DFT results

1. PtAl2MoO6 in Cmmm, #65: r2SCAN largest atomic moment 0.47 μB, magnetisation 0.00 T, size of the spin polarisation at Fermi level 0.0 %
2. CsNaGe2Cl6 in Fm-3m, #225: r²SCAN+rVV10 energy of formation -1.41 eV/atom
3. RbAlF4 in P-4, #81: PBE energy of formation -3.31 eV/atom
4. KSrAs in P4/nmm, #129, start: HSE06: G₀W₀@HSE06 least direct gap by G0W0 from HSE06 2.30 eV, excess of the least direct gap over the band gap by G0W0 from HSE06 0.15 eV
5. LiMn2O2(PO4) in P-1: r²SCAN+U energy of formation -2.28 eV/atom
6. GdBiAl2O6 in R3, #146: r2SCAN shear modulus 110 GPa, Young's modulus 272 GPa
7. Rb2SbCl6 in P4/mmm: PBE volume 32.1 Å³/atom; vs observed: Rb2SbCl6 (Fm-3m): volume = 28.96 Å³/atom (293 K, diffraction)
8. URePN in P4/nmm, #129: r2SCAN energy of formation -1.04 eV/atom
9. Co2HTeO6 in P21, #4: r2SCAN volume 9.8 Å³/atom
10. Li3Y3Sb4 in I-43d, #220: r2SCAN volume 23.1 Å³/atom
11. Hg3AuO2Br in Cc: r²SCAN+rVV10 volume 22.4 Å³/atom
12. CoFeO3 in Pna21, #33: r2SCAN volume 9.9 Å³/atom
13. CaIr2B2 in Fddd: PBE energy of formation -0.68 eV/atom
14. U2FeOs in P213, #198: r2SCAN density 17.34 g/cm³, cohesive energy 5.97 eV/atom, states at Fermi level 1.28 per eV per atom
15. BiCuS2 in Pnma: HSE06+D3 computed least direct gap 1.68 eV, computed band gap with spin-orbit coupling 1.23 eV, density 6.69 g/cm³, energy above competing phases 6 meV/atom; vs observed: band gap = 1.65 eV (approximate value), band gap = 1.65 eV, density = 6.38 g/cm³ (emplectite)
16. CaCrO2 in P4/mmm, #123: r²SCAN+U volume 12.1 Å³/atom
17. LaAgAu in Pnma, #62: PBEsol energy of formation -0.57 eV/atom
18. Cu2CdSe6 in P1, no spin: r2SCAN volume 21.1 Å³/atom
19. Sr2Sb2O2Se3 in C2/m, #12, start: r²SCAN: G₀W₀@r²SCAN least direct gap by G0W0 from r2SCAN 1.58 eV, excess of the least direct gap over the band gap by G0W0 from r2SCAN 0.09 eV; vs observed: Sr2Sb2O2Se3 (P21/c): band gap = 1.72 eV (powder, diffuse reflectance)
20. Fe2CuAl5 in Pnnm, #58: r2SCAN net moment 0.25 μB/atom
21. tolbachite (CuCl2): r²SCAN+rVV10 largest atomic moment 0.57 μB, magnetisation 0.00 T, lead of parallel spins over the best other order -11 meV per magnetic atom; vs observed: ordered moment = 0.5 μB (for Cu, at 2 K, by neutron diffraction, on a powder)
22. RhPdAg2Cd4 in P4mm, #99: r²SCAN+rVV10 energy of formation -0.20 eV/atom
23. LiBO2 in P21/c, #14: r2SCAN density 2.23 g/cm³, energy above competing phases 6 meV/atom; vs observed: density = 2.18 g/cm³
24. cubic perovskite BaFeO3: r²SCAN+U density 6.44 g/cm³, states at Fermi level 0.171 per eV per atom; vs observed: BaFeO3 (perovskite type): density = 6.303 g/cm³ (X-ray cell volume)
25. CrHfN in P4/nmm, #129, spin-restricted: r2SCAN energy of formation -1.14 eV/atom
26. CsCeCuS3 in Cmcm: HSE06 computed least direct gap 1.94 eV
27. Mg(IO3)2 in P21, #4: PBE net moment 0.00 μB/atom
28. KCoAsO4 in P63, #173: r²SCAN+U energy of formation -1.66 eV/atom
29. Mn2Ni5Pd in I4/mmm, #139: r²SCAN+rVV10 density 9.02 g/cm³, energy above competing phases 48 meV/atom, cohesive energy 4.68 eV/atom, states at Fermi level 0.45 per eV per atom
30. CsYW2O8 in P4/nnc, #126: HSE06 energy of formation -2.55 eV/atom
31. Li2AgO2 in Immm, #71: r2SCAN energy of formation -1.28 eV/atom
32. BaIBr in Pnma, #62, start: r²SCAN: GW (G₀W₀@r²SCAN) computed band gap 5.65 eV; vs observed: optical gap = 5.35 eV (exciton peak in VUV luminescence excitation spectrum)